Calculated properties

NiVO4 in Imma, Ta on the vanadium site (Ta_{V}), substitution level 1/6 | DFT (r2SCAN) | total magnetic moment per cell 6.004 μB | maximum site-projected spin moment 0.883 μB
Pd5Au4Bi in P4/mmm, (110) surface, 9.5 Å film | HISS | WF 5.03 eV
HfZrCTe in P-3m1, Ti on the Hf site (TiHf), substitution level 1/8 | hybrid DFT (HSE06) | density of electronic states g(E) within roughly 0.4 eV on either side of the Fermi level 0.222 states/eV per atom
Ta3NbW3 in Amm2 | DFT (r2SCAN) | volume per atom 17.0 A^3/atom
La4In2O(100) in I4/mmm, 7.3 Å thick | DFT-PBEsol | density of electronic states g(E) within roughly 0.2 eV on either side of the Fermi level 1.369 states/eV per atom
Hf2Ge in I4/mcm, Sb on the Hf site (SbHf), substitution level 1/16 | vdW-DF3-opt2 | density of electronic states g(E) within roughly 0.4 eV on either side of the Fermi level 0.449 states/eV per atom
Cr2Te2BrI, 2D slab | DFT (LDA) | density of electronic states g(E) within roughly 0.4 eV on either side of the Fermi level 0.298 states/eV per atom | near-E_F spin polarization 74.45 % | maximum site-projected spin moment 3.443 μB
HfTiSi in Pnma | DFT (r2SCAN) | lattice constant a 6.846 Å | b-axis length 3.719 Å | cell parameter along the c axis 8.108 Å
KGeF2Cl in P21/m, (010) surface, 5.9 Å film | vdW-DF-C09 | calculated electronic band gap 4.09 eV
2H-niobium ditelluride, 2D slab, N = 2 layers | HSE06+D3(BJ) | WF 5.27 eV
ordered Ga0.4Al0.6N(010) in C2/m, 8.2 Å thick | HSEsol | VBM depth below vacuum 5.48 eV
Ta2Fe3Ga in P6_3/mmc | DFT-PBEsol (remark: without LO-TO splitting) | highest optical phonon frequency at Γ 383 1/cm
YZnRhGe2(100) in I-4m2, 8.0 Å thick | r²SCAN+rVV10 | WF 3.81 eV
K2InGaS4 in Pc | MACE-MPA-0 (machine-learned potential) | E_f -0.97 eV/atom
Ti4AuInC2 in P-6m2 | DFT-PBEsol (remark: without LO-TO splitting) | highest optical phonon frequency at Γ 639 1/cm
Ga2Te5 in I4/m, Re substituting for Ga, 1 in 8 | DFT (r2SCAN) (remark: doubtful) | calculated maximum bandgap in the neighbourhood of the Fermi energy 0.318 eV [expt.: Ga2Te5 (I4/m): smallest direct gap 1.36 eV (film, optical absorption corrected for scattering)]
TaW2MoN4(11-20) in P-6m2, 7.1 Å thick | vdW-DF2 | WF 4.70 eV
W2Fe3P(10-10) in P6_3/mmc, 12.3 Å thick | DFT-PBEsol | calculated electronic band gap 0.00 eV
K2Ag2TiS4 in P1 | r²SCAN+rVV10 | median of the optical transition energies 4.787 eV
In2Al2PAs3 in Cmm2 | hybrid DFT (HSE06) | calculated electronic band gap 1.74 eV
TiNbO4 in Pmma, neutral O vacancy (next to 3 Ti), 24-atom cell | HSEsol | total magnetic moment per cell 4 μB | maximum site-projected spin moment 0.546 μB
MgY5Sc4 in P4/mmm, (110) surface, 9.7 Å film | DFT (r2SCAN) | density of electronic states g(E) within roughly 0.2 eV on either side of the Fermi level 2.033 states/eV per atom
ScRuCo2C in P4/mmm | DFT-PBEsol | bulk elastic modulus 239 GPa
Mg5SSe4 in Immm, (010) surface, 5.4 Å film | DFT-PBEsol | γ_surf 0.36 J/m^2